Cu2VO4 in I41/amd, No. 141
functional: r2SCAN
largest local moment: 0.39 μ_B
magnitude of the spin polarisation of the Fermi-level density of states: 0.0 %

Na4CoO4 in P-421c, No. 114
functional: r2SCANh
largest local moment: 3.05 μ_B
magnetization: 0.51 T
energy by which FM order is favored over the best competing order: 2 meV per magnetic atom

NbVF6 in I4/m, No. 87
functional: PBE
largest local moment: 1.97 μ_B
magnetization: 0.00 T
energy by which FM order is favored over the best competing order: -13 meV per magnetic atom

CuPdF4 in C2/m, No. 12
functional: r2SCAN
largest local moment: 1.37 μ_B
magnetization: 0.15 T
energy by which FM order is favored over the best competing order: -63 meV per magnetic atom

Gd2RhPd3Sn2 in P-4m2
functional: PBE
largest local moment: 6.95 μ_B
magnetization: 0.00 T
magnitude of the spin polarisation of the Fermi-level density of states: 0.0 %
energy by which FM order is favored over the best competing order: -3 meV per magnetic atom

SrCaAl in Pnma, No. 62
functional: r2SCAN
largest local moment: 0.16 μ_B
magnetization: 0.00 T
magnitude of the spin polarisation of the Fermi-level density of states: 0.0 %
energy by which FM order is favored over the best competing order: -8 meV per magnetic atom

Co3PtN in Pm-3m, No. 221
functional: r2SCAN
largest local moment: 1.70 μ_B
magnetization: 1.20 T
magnitude of the spin polarisation of the Fermi-level density of states: 84 %
energy by which FM order is favored over the best competing order: 81 meV per magnetic atom

Mn10O9 in P-4, No. 81
functional: r2SCAN
largest local moment: 3.83 μ_B
magnetization: 0.00 T
energy by which FM order is favored over the best competing order: -318 meV per magnetic atom

CdFe2O4 in R3m
functional: r2SCAN
largest local moment: 3.84 μ_B
magnetization: 0.71 T
energy by which FM order is favored over the best competing order: -152 meV per magnetic atom

NiRh2O4 in Imma, No. 74
functional: r2SCAN+U
largest local moment: 1.63 μ_B
magnetization: 0.00 T
energy by which FM order is favored over the best competing order: -5.1 meV per magnetic atom

MnPd3Ge2 in Pnma, No. 62
functional: r2SCAN
remark: the magnetic order is undecided
largest local moment: 3.97 μ_B
magnetization: 0.51 T
magnitude of the spin polarisation of the Fermi-level density of states: 25 %

RbMn2AlO6 in P-31m, No. 162
functional: r2SCAN+rVV10
remark: the magnetic order is undecided
largest local moment: 2.55 μ_B
magnetization: 0.50 T
energy by which FM order is favored over the best competing order: 0.0 meV per magnetic atom

Mn2AlOsO6 in P21/c, No. 14
functional: r2SCAN+U
largest local moment: 4.14 μ_B
magnetization: 0.82 T
energy by which FM order is favored over the best competing order: -115 meV per magnetic atom

Y5Mo2O12 in C2/m
functional: PBE
largest local moment: 0.19 μ_B
magnetization: 0.00 T
energy by which FM order is favored over the best competing order: -1 meV per magnetic atom

Mn2FeZn in I-4m2, No. 119
functional: r2SCAN
largest local moment: 3.73 μ_B
magnetization: 0.42 T
magnitude of the spin polarisation of the Fermi-level density of states: 64 %
energy by which FM order is favored over the best competing order: -67 meV per magnetic atom

MnPd2F6 in Aea2, No. 41
functional: r2SCAN+U
largest local moment: 4.18 μ_B
magnetization: 0.00 T
energy by which FM order is favored over the best competing order: -91 meV per magnetic atom

Sr2CrWO6 double perovskite in I4/m, No. 87
functional: r2SCAN
largest local moment: 2.15 μ_B
magnetization: 0.19 T
magnitude of the spin polarisation of the Fermi-level density of states: 100 %
energy by which FM order is favored over the best competing order: 198 meV per magnetic atom

NaVO2 in R-3m, No. 166
functional: PBE
largest local moment: 1.34 μ_B
magnetization: 0.00 T
magnitude of the spin polarisation of the Fermi-level density of states: 0.0 %
energy by which FM order is favored over the best competing order: -66 meV per magnetic atom
experimental value: NaVO2 (C2/m): ordered moment = 0.98 μB (powder, for V)

FeMoO4 in P2/c
functional: r2SCAN+U
largest local moment: 3.47 μ_B
magnetization: 0.00 T
energy by which FM order is favored over the best competing order: -1 meV per magnetic atom

Ni2ScRuO6 in R3, No. 146
functional: r2SCAN+U
largest local moment: 1.63 μ_B
magnetization: 0.33 T

FeRuO(PO4) in C2/c, No. 15
functional: r2SCAN+U
largest local moment: 3.54 μ_B
magnetization: 0.00 T
energy by which FM order is favored over the best competing order: -42 meV per magnetic atom

MgFeGe in Pnma
functional: r2SCAN
largest local moment: 2.73 μ_B
magnetization: 0.00 T
magnitude of the spin polarisation of the Fermi-level density of states: 0.0 %
energy by which FM order is favored over the best competing order: -132.8 meV per magnetic atom

Mn3Fe3Si2P in P-62m
functional: r2SCAN
largest local moment: 3.13 μ_B
magnetization: 1.54 T
magnitude of the spin polarisation of the Fermi-level density of states: 54 %
energy by which FM order is favored over the best competing order: 106 meV per magnetic atom

CdI2-type TiCl2
functional: r2SCAN+U+rVV10
largest local moment: 1.54 μ_B
magnetization: 0.00 T